formula	space group	case	experiment	theory	result
ilmenite cadmium metatitanate	R-3, No. 148	-	CdTiO3 (R-3): band gap 4.03 eV (film, 174.85 nm, UV-Vis transmission)	PBE	calculated direct band gap 3.033 eV
zinc blende aluminium arsenide	F-43m, No. 216	uniaxially strained by +1.5% along [110]	unstrained AlAs (F-43m): smallest direct gap 3.13 eV	GW (G0W0 from PBE)	calculated direct band gap 2.598 eV
fcc iridium	-	uniaxial [001] strain of +3.6%, laterally clamped	-	PET-MAD-S 1.6 (machine-learned potential)	energy relative to the unstrained structure 26.18 meV/atom; applied uniaxial stress (σ > 0 for tension) 16.30 GPa
tetragonal bismuth oxyselenide	I4/mmm, No. 139	+0.75% isotropic strain within the (001) plane	unstrained Bi2O2Se (I4/mmm): hole mass 0.3 m_e (single crystal, transverse, ARPES)	PBEsol	hole eff. mass (directional harmonic avg.) 0.481 mₑ; energy relative to the unstrained structure 1.146 meV/atom; average in-plane normal stress (+ tensile, − compressive) 1.506 GPa